| formula | symmetry | method | shear elastic modulus [GPa] | elastic modulus (E) [GPa] | lab value |
|---|---|---|---|---|---|
| Cu3Sn | Pm-3m | DFT (r2SCAN) | 46 | 122 | Cu3Sn (Pmmn): shear modulus 41.69 GPa (293 K, from Young's modulus and Poisson's ratio measured in compression); Cu3Sn (orthorhombic, Cmcm): Young's modulus 134 GPa |
| Ni₃Co₂P₃ | I4̄m2, No. 119 | DFT (r2SCAN) | 71 | 187 | - |
| LiCs₂Ge₃Sb | P2₁3, No. 198 | DFT (r2SCAN) | 11 | 26 | - |
| Mo₆NbS₈ | P1, No. 1 | DFT (r2SCAN) | 41 | 104 | - |
| TaNiLaCaO₆ | P2₁, No. 4 | r²SCAN+U | 76 | 197 | - |
| ZnNi₂Co | P4/mmm, No. 123 | DFT (r2SCAN) | 55 | 151 | - |
| Be₂Y | Fd3̄m, No. 227 | DFT (r2SCAN) | 60 | 143 | - |
| Ti₂CaO₅ | Cmcm, No. 63 | DFT (r2SCAN) | 53.2 | 143 | - |
| Ca₄GeSi₃ | Pmm2, No. 25 | DFT (r2SCAN) | 41 | 98 | - |
| Pd₄Ir₃₁Ta₅ | P6̄m2, No. 187 | DFT (r2SCAN) | 182 | 462 | - |
| HfTi2Ga | P-3m1 | DFT (r2SCAN) | 67 | 169 | - |
| GeMo₂O₅ | C2/c, No. 15 | r²SCAN+U | 79 | 207 | - |
| Al₂CdSiP₄ | Pmn2₁, No. 31 | DFT (r2SCAN) | 46 | 118 | - |
| B₄As₄S₇ | P1̄, No. 2 | r²SCAN+D4 | 18 | 45 | - |
| NiCo₃Mn₂Ta₂Sb₄ | C2, No. 5 | DFT (r2SCAN) | 74 | 189 | - |
| Co₂LiGe | Fm3̄m, No. 225 | DFT (r2SCAN) | 105 | 248 | - |